DFT results

ScNi4Co [#216] was studied in OFR2, where its calculated band gap equals 0.00 eV.
GdAgOS [#129] was studied in DFT (r2SCAN), where its CBM effective mass equals 0.30 m0.
Within DFT (PBEsol), In3Sc2N5 [#12] is found to have a CBM effective mass of 0.18 m0.
LaY2RhPd2Al3 [#38] (uniaxial strain ε = -1.5% along [001]) was studied in DFT (r2SCAN), where its near-Fermi-level density of states (DOS, window half-width ≈ 0.2 eV) equals 0.627 states/eV per atom.
Within HSE06+D3(BJ), C6H8Al2O4 [#2] (remark: doubtful) is found to have a hole conductivity effective mass (directional harmonic mean) of 1.154 m0.
TlFeCl6 [#148] (parallel magnetic moments) was studied in hybrid DFT (HSE06), where its maximum site-projected spin moment equals 4.073 Bohr magnetons.
Within MS0, LiBSe2 [#122] (uniaxial strain ε = -1.5% along [001]) is found to have a mean atomic volume of 17.5 A^3/atom.
Experimentally, unstrained CdSe (P63mc) has a volume of 28.05 Å³/atom (diffraction). Within PET-OMAD-S (machine-learned potential), zincblende CdSe [#216] (under biaxial strain of +2.4% in the (110) plane) is found to have a mean atomic volume of 28.8 A^3/atom.
Within GFN1-xTB (tight binding), CaTi2O4 [#63] (+1% biaxial strain parallel to (001), zero out-of-plane strain) is found to have a near-Fermi-level density of states (DOS, window half-width ≈ 0.4 eV) of 1.345 states/eV per atom.
Within DFT-LDA, Sc6Ni2Ru3 [#71] is found to have a near-Fermi-level density of states (DOS, window half-width ≈ 0.4 eV) of 0.553 states/eV per atom.
InGaCdO4 [#160] was studied in DFT (r2SCAN), where its mean atomic volume equals 12.7 A^3/atom.
Mn2Cl2BrI [#160] was studied in PBEsol+DMFT, where its largest lasting magnetic moment of any d shell in the paramagnetic regime equals 4.880 Bohr magnetons and its largest instantaneous d-shell magnetic moment equals 4.892 Bohr magnetons.
ErSc2Ga4 [#139] was studied in DFT (r2SCAN) (remark: doubtful: it includes the strain energy of another functional's geometry), where its E_f equals -0.65 eV per atom.
Pd4AuCuSn4 [#6] was studied in hybrid DFT (HSE06), where its calculated band gap equals 0.00 eV.
Mn2O3 [R-3] was studied in PBEsol+SOC, where its net spin moment equals 1.59 Bohr magnetons per atom.
Within hybrid DFT (HSE06), Ni7Sn [#187] (fixed Ni7Ge cell) is found to have a calculated band gap of 0.00 eV.
Within HSE06+D3(BJ), Mo2VReS8 [#44] is found to have an E_f of -1.05 eV per atom.
GeAsSe [#52] (+2.25% biaxial strain parallel to (001), zero out-of-plane strain) was studied in r²SCAN+D3(BJ), where its mean nearest-neighbor separation equals 2.407 angstrom, its shortest Ge–neighbor distance in the first coordination shell equals 2.371 angstrom and its longest Ge bond length in the first coordination shell equals 2.502 angstrom.
Ni3Fe3Cu2 [#65] was studied in DFT (r2SCAN), where its a-axis length equals 6.884 angstrom, its lattice parameter b equals 7.346 angstrom, its c-axis lattice parameter equals 3.569 angstrom, its theoretical density equals 8.661 g cm⁻³ and its mean nearest-neighbor separation equals 2.472 angstrom.
Within DFT (r2SCAN), SiGe [P-6m2] (-1.5% biaxial strain in the (10-10) plane) is found to have a mean atomic volume of 20.8 A^3/atom.
Within revTPSS, Ag3Zn2F7 [#139] is found to have a CBM effective mass of 0.39 m0.
Within vdW-DF2, Ag2HgSnSe4 [#31] (uniaxial strain ε = +1% along [010]) is found to have a calculated band gap of 0.00 eV.
Within DFT-LDA, HfSnPt2Se8 [#10] (remark: doubtful: the gap is so narrow that the bands may be inverted) is found to have a CBM effective mass of 0.31 m0.
AlAsSiS [#156] was studied in r²SCAN+D3(BJ), where its mean atomic volume equals 22.4 A^3/atom.
Within AM05, MoNiCuAl [#99] is found to have a near-Fermi-level density of states (DOS, window half-width ≈ 0.2 eV) of 0.493 states/eV per atom and a Fermi-surface average of vF of 4.863 10⁵ m/s.
Within PET-OMat-S (machine-learned potential), ZrNi2Sb2 [#139] is found to have a mean atomic volume of 18.3 A^3/atom.
Within DFT-LDA, Mg3HgS2Se2 [#160] (fixed Cd3HgS2Se2 cell) is found to have a calculated lowest direct band-gap energy E_dir of 1.053 eV.
Within DFT (r2SCAN), MgTiAg4 [Cmmm] (-0.75% uniaxial strain along [100]) is found to have a calculated band gap of 0.00 eV.
Within MACE-MPA-0 (machine-learned potential), GdFeGe2 [#63] is found to have an E_f of -0.49 eV per atom.
In3GaAl2Sb6 [#21] was studied in DFT (PBEsol), where its mean atomic volume equals 31.7 A^3/atom.
LiCdCl3 [#36] was studied in r²SCAN+D3(BJ), where its calculated lowest direct band-gap energy E_dir equals 3.929 eV.
BaYSe2Cl [#123] was studied in DFT-LDA, where its CBM effective mass equals 0.34 m0.